Simulation summary

Pb2TiSnO6 (Pmm2) was studied in DFT (PBEsol), where its volume equals 13.1 Å³/atom.

Cu4GeSb3 (Pm-3m) was studied in DFT-LDA, where its computed band gap equals 0.00 eV.

Within HSE06 hybrid DFT, perovskite LaNiO3 (R-3c) (-1.5% biaxial strain in the (0001) plane) is found to have a computed band gap of 0.00 eV. As measured, unstrained LaNiO3 (R-3c) has a band gap of 0 eV (a metal, no gap).

Within DFT (PBEsol), Co1 Ir1 Si2 Ta2 (P-4m2) is found to have a computed band gap of 0.90 eV.

Cl6 Cs3 Rh1 (R-3) was studied in PET-MAD-S 1.6 (machine-learned potential), where its shear modulus (Hill average) equals 3.97 GPa, its Young's modulus (Hill average) equals 11.04 GPa, its elastic constant C11 equals 27.97 GPa, its elastic constant C12 equals 13.11 GPa, its elastic constant C13 equals 12.97 GPa and its elastic constant C33 equals 19.33 GPa.

Within r²SCAN+rVV10, Pb3Si5C6Ge2 (P3m1) is found to have a computed band gap of 0.00 eV.

UPt2 (Cmcm) was studied in SevenNet-0 (machine-learned potential), where its energy of formation equals -0.75 eV/atom.

Mo4 Nb3 Ta3 W4 (Amm2) (Amm2 order with 33% unlike pairs) was studied in DFT (PBEsol), where its energy of formation equals -0.07 eV/atom.

Fe2 Mn1 Si1 (Fm-3m) (-2% biaxial strain in the (001) plane) was studied in r2SCAN meta-GGA, where its net moment equals 1.60 μB/atom. Experiment gives unstrained Fe2 Mn1 Si1 (Fm-3m) a saturation moment per atom of 0.55 μB (polycrystal, 3 K, vibrating sample magnetometry).

Within DFT (PBEsol), C2 Hf3 (P-3m1) is found to have an elastic constant C33 of 284.7 GPa, an elastic constant C44 of 36.03 GPa and a Poisson's ratio (Hill average) of 0.312.

Within SOGGA, Br1 F2 Rb1 (R-3m) (remark: without LO-TO splitting) is found to have a top optical phonon of 460 cm-1.

Mn2AlIn (P4/mmm) was studied in r2SCAN meta-GGA, where its volume equals 16.1 Å³/atom.

GdCu2P2 (I4/mmm) was studied in DFT (PBEsol), where its energy of formation equals -0.76 eV/atom.

Within vdW-DF3-opt1, Mo1 S3 (Pnma) is found to have a computed band gap of 0.62 eV.

Within HSE06+D3, C4H8I4Sn (P-421c) (+1.5% biaxial strain in the (110) plane) is found to have a computed smallest direct gap of 4.241 eV.

Within r2SCAN meta-GGA, Ga2Mg5Bi (I4/mmm) (+1.6% biaxial strain in the (001) plane) is found to have a strain normal to the (001) plane of -1.305 %.

O3 Ti2 (Ia-3) (on the lattice of Mn2O3) was studied in PBEsol+DMFT, where its largest lasting moment of a d shell in the paramagnet equals 0.628 μB, its largest instantaneous moment of a d shell equals 1.381 μB and its mass enhancement of the quasiparticles equals 2.209.

Within HSE12s, Mo3VS8 (P63/mmc) (remark: doubtful: it includes the strain energy of another functional's geometry) is found to have an energy relative to the Pmm2 order of 7.604 meV/atom.

Within HSE06 hybrid DFT, Al2 As7 B3 Ga2 (R3m) is found to have a volume of 18.7 Å³/atom.

Within PET-OMat-S (machine-learned potential), Mg2GeSiP4 (I-4) (remark: without LO-TO splitting) is found to have a top optical phonon of 450 cm-1.

Within r2SCAN meta-GGA, Ag2 O4 Sc1 (I41/a) (-0.75% uniaxial strain along [001]) is found to have a volume of 11.5 Å³/atom.

Within DD-r²SCANH, Ba2 O8 Pb4 Ti1 (I4/mmm) is found to have a computed smallest direct gap of 1.389 eV and a median energy of the optical transitions of 5.353 eV.

Within HSE06 hybrid DFT, Co2 Cu1 Fe1 Ge8 La4 (Cm) (at 7.5 GPa) is found to have a volume of 18.1 Å³/atom.

Within DFT-LDA, Ir2 Nb1 (P6/mmm) is found to have an energy of formation of -0.30 eV/atom.

Bi1 Ca1 K1 (P4/nmm) was studied in DFT (PBEsol), where its energy of formation equals -0.71 eV/atom.

Within DFT (PBEsol), Ge1 Mg1 N2 (R-3m) is found to have a computed smallest direct gap of 2.824 eV. When Ge1 Mg1 N2 (Pna21) is measured, the band gap is 4.28 eV (film, optical transmittance).

Within r²SCAN+rVV10, S3 Se2 Sn3 Te1 (P3m1) is found to have a computed band gap of 0.00 eV.

Ba2 Br1 Ga1 O3 (P4/nmm) was studied in PET-OMAD-S (machine-learned potential), where its volume equals 18.7 Å³/atom.

C2 P13 (R-3m) was studied in r2SCAN meta-GGA, where its volume equals 17.7 Å³/atom.

Within PET-OMat-S (machine-learned potential), Ba6 P5 Sb1 (P31m) is found to have a shear modulus (Hill average) of 13.55 GPa, a Young's modulus (Hill average) of 35.66 GPa, an elastic constant C11 of 51.37 GPa, an elastic constant C12 of 28.77 GPa, an elastic constant C13 of 21.09 GPa and an elastic constant C33 of 47.88 GPa.

Within r2SCAN meta-GGA, InAl7As7P (Cm) (at 8 GPa) is found to have a longest distance from Al to its first shell of neighbours of 2.407 Å and a change in volume of -8.425 %.

Within SevenNet-l3i5 (machine-learned potential), B1 Co6 Pb1 Sn1 (P42/mmc) is found to have a bulk modulus of 158 GPa.